HSE gives orthorhombic InSbSe3 (100) (Pnma, No. 62) (10.1 Å thick layer) a calculated direct band gap of 1.527 eV. Measurements on bulk InSbSe3 (Pnma) find a band gap of 0.92 eV (optical measurement).

HSE predicts that hexagonal CoPt2 (10-10) (P-62m, No. 189) (12.6 Å thick layer) (remark: doubtful: it includes the strain energy of another functional's geometry) has a specific surface energy of 1.1 J m-2.

optPBE-vdW gives the (010) surface of HgZn4S3Te2 (Cm) (4.1 Å film) an ionization potential of 5.8 eV.

HSE predicts that the W_Cr defect in rhombohedral CrGa4 (R-3m, No. 166) (1 out of 5) has a substitutional energy of -0.6 eV.

r²SCAN predicts that the B_P defect in cubic PdP3 (Im-3, No. 204) (1 out of 24) has a lattice parameter a of 8.126 Å, a mean distance between the dopant and its 4 nearest neighbours of 2.171 Å and a volume change per atom of -1.966 %.

HSE predicts that the In_Sn defect in tetragonal Ti4CoSn (P4/mcc, No. 124) (1 out of 4) has a DOS within ~0.4 eV of EF of 0.846 states/eV per atom.

GGA-PBEsol predicts that the neutral V_Sb defect (6-fold site) in orthorhombic Ba2HgSb2 (Cmc2_1, No. 36) (30-site supercell, all Δμ = 0 relative to the elemental phases) (remark: doubtful) has an E_f of 1.5 eV.

r²SCAN predicts that tetragonal AgAl3 (100) (P4/nmm, No. 129) (12.9 Å thick layer) has a specific surface energy of 1.0 J m-2.

PET-MAD-S 1.6+D3(BJ) (machine-learned potential) predicts that orthorhombic Sr3TaN3 (Cmcm, No. 63) has a ΔHf of -1.2 eV atom⁻¹.

GGA-PBEsol predicts that NiAu3 (C2/m) has a DOS within ~0.4 eV of EF of 0.779 states/eV per atom.

r²SCAN predicts that cubic Ti6Ru7Al16 (Fm-3m, No. 225) has a lattice parameter a of 12.07 Å.

r²SCAN gives the Au_Al defect in hexagonal AlB2 (P6/mmm, No. 191) (dopant: Au, 12.5%) a DOS within ~0.4 eV of EF of 0.143 states/eV per atom.

HSE gives the O_B defect in hexagonal TiMoB4 (P6/mmm, No. 191) (1 out of 16) a substitutional energy of 1.5 eV.

RPA@PBEsol gives CoNi7 (Fm-3m) (remark: doubtful: it includes the strain energy of another functional's geometry) a ΔE_mix vs. Fm-3m Ni and Fm-3m Co of 6.114 meV per atom.

r²SCAN predicts that hexagonal RbCaCO3F (11-20) (P-6m2, No. 187) (7.7 Å thick layer) has a calculated direct band gap of 4.481 eV.

GGA-PBEsol gives trigonal Sc3Ru2Ir (P-3m1, No. 164) a lowest zone-centre optic mode frequency (negative when imaginary) of 77.21 1/cm.

r²SCAN gives hexagonal Eu (10-10) (P6_3/mmc, No. 194) (9.9 Å thick layer) a work function Φ of 2.9 eV. In experiments on Eu (bcc, Im-3m), the work function is 2.5 eV.

optB88-vdW gives monoclinic ScWN3 (P2_1/m, No. 11) an effective mass of electrons of 0.70 m₀.

HSE predicts that the Mg_Al defect in gamma′-Cu3Al (1 out of 8) has a DOS within ~0.4 eV of EF of 0.254 states/eV per atom.

SG4 gives a neutral Y vacancy in YNiCu (Pmma) (24-atom cell) a DOS within ~0.4 eV of EF of 0.688 states/eV per atom.

r²SCAN+SOC predicts that tetragonal TaRu2 (001) (I4_1/amd, No. 141) (12.0 Å thick layer) (remark: doubtful: it includes the strain energy of another functional's geometry) has a specific surface energy of 2.9 J m-2.

r²SCAN predicts that the As_Si defect in monoclinic Zr3Pd4Ge2Si2 (C2/m, No. 12) (1 out of 6) has a DOS within ~0.4 eV of EF of 0.343 states/eV per atom.

LDA gives a sheet of TiHfTaSe6 (Cm) (1 layer) a calculated electronic band gap of 0.0 eV.

HSE predicts that the Ti_Bi defect in cubic Bi4Ge3O12 (I-43d, No. 220) (1 out of 8) has a lattice parameter a of 10.53 Å, a mean distance between the dopant and its 3 nearest neighbours of 1.903 Å and a volume change per atom of -1.953 %.